Calculated properties

C23H12OS2 in C2
functional: r²SCAN+rVV10
V/N: 10 Å^3/atom
measured: volume 10.74 Å³/atom (292 K, diffraction)

C2Cl6 in Pnma
functional: r²SCAN+SOC
r²SCAN bandgap including SOC: 4.86 eV

BiH3La2 in C2/m
functional: r2SCAN
heat of formation: -0.9 eV atom⁻¹

K2LiMnCl5 in Cmc21
functional: r²SCAN+U+rVV10
m*_DOS (electrons): 16 m0
N_C (300 K): 1.5e+21 cm^-3
E(next same-spin CB) − E(lowest CB): 0.00 eV
hole effective mass m_h*: 9.3 m0
density-of-states mass m_d* for holes: 6.8 m0
N_V (300 K): 4.4e+20 cm^-3